First-principles data

crystal & space group & system & experimental value & functional & remark & result \\
\hline
SeTeV & - & Ta atom occupying a vanadium lattice site in a sheet, 14.3% Ta-doped & - & LDA & - & E_vac − EF 5.09 eV \\
LiSbTe2 & P-3m1 & (10-10) surface plane, thickness t = 7.4 Å & - & HSE06 & - & valence band maximum below the vacuum level 5.42 eV \\
AlLuO3 & R32 & - & - & mBJ & - & electron effective mass 0.51 m_e \\
Mo2NbS3Se3 & P3m1 & neutral Mo antisite on the Nb site, 36-atom supercell & - & SCAN & doubtful & density of electronic states g(E) within roughly 0.4 eV on either side of the Fermi level 0.196 states/eV per atom \\
AlAs3Ga2 & Cmc21 & (010) surface plane, thickness t = 6.9 Å & - & PBEsol & - & γ_surf 0.62 J m⁻² \\
C2TaZr & P4/mmm & (110) surface plane, thickness t = 6.9 Å & - & LDA & - & density of electronic states g(E) within roughly 0.2 eV on either side of the Fermi level 0.282 states/eV per atom \\
Pd & - & (110) surface plane, thickness t = 7.0 Å & - & PBE & - & density of electronic states g(E) within roughly 0.2 eV on either side of the Fermi level 2.316 states/eV per atom \\
MnNbSi & P-62m & Ga atom occupying a Si lattice site (next to 6 Mn and 3 Nb), 16.7% Ga-doped & - & revTPSS & - & density of electronic states g(E) within roughly 0.4 eV on either side of the Fermi level 0.724 states/eV per atom; electron spin polarization in an energy window around EF 23.03 %; cell spin magnetic moment 3.128 μB; maximum local spin moment 0.647 μB \\
ordered Ga0.75Al0.25N & Cm & (010) surface plane, thickness t = 4.7 Å & - & PBE & doubtful: it includes the strain energy of another functional's geometry & γ_surf 1.94 J m⁻² \\
SrCaTi2O6 & P4/mmm & - & - & rigid-ion Morse (force field) & - & volume 11.7 Å³ per atom \\
ordered Sn0.25Ge0.75 & P3m1 & (11-20) surface plane, 6.3 Å thick hydrogen-passivated film & - & PBE & - & computed band-gap energy 1.68 eV \\
As2Hf3S3 & P-62m & - & - & r2SCAN & - & computed band-gap energy 0.00 eV \\
Ti2C & R-3m & - & - & PET-OMAD-S (machine-learned potential) & - & volume 12.9 Å³ per atom \\
CoNiRuSi6 & Imm2 & (100) surface plane, thickness t = 5.7 Å & - & r2SCAN & - & density of electronic states g(E) within roughly 0.2 eV on either side of the Fermi level 0.358 states/eV per atom \\
Cu2FeGeS4 & Fmm2 & - & - & PBE & - & lattice parameter a 7.545 Å; b-axis length 7.547 Å; unit-cell edge length c 10.62 Å \\
MnP-type PdSn & - & - & volume = 18.74 Å³/atom (diffraction) & PET-MAD-S 1.6 (machine-learned potential) & - & volume 19.6 Å³ per atom \\
ordered Sc0.75In0.25N & Fmmm & C atom occupying a N lattice site (site 2 of 3), 1 out of 16 & - & PBE & - & substitution energy E_sub 3.51 eV \\
Mg7S6Se & Imm2 & Sb atom occupying a S lattice site (site 2 of 3), 8.33% Sb-doped & - & PBEsol0 & doubtful: the k-mesh, or the interpolation on it, may be too coarse & cell spin magnetic moment 0.500 μB; maximum local spin moment 0.163 μB \\
AgAlLi2N2 & Pmn21 & - & - & PET-OMat-S (machine-learned potential) & - & ΔHf -0.45 eV/atom \\
bcc Fe & Im-3m & (110) surface plane, thickness t = 7.9 Å & work function = 5.12 eV ((110) face) & RPBE & - & E_vac − EF 4.65 eV \\
AlLaLi2 & Fm-3m & neutral La-site vacancy, 32-atom supercell & - & PBE & - & density of electronic states g(E) within roughly 0.4 eV on either side of the Fermi level 0.560 states/eV per atom \\
Cd3BeS2Se2 & Cmm2 & neutral F interstitial, 32-atom cell, from the pure elements & - & PET-MAD-S 1.6 (machine-learned potential) & - & formation energy E_f -2.74 eV \\
InP & - & - & volume = 25.41 Å³/atom (diffraction) & PBE+D3(BJ) & - & volume 25.4 Å³ per atom \\
PdPt3Si3SnTi4 & R3m & - & - & PBEsol & - & volume 17.3 Å³ per atom \\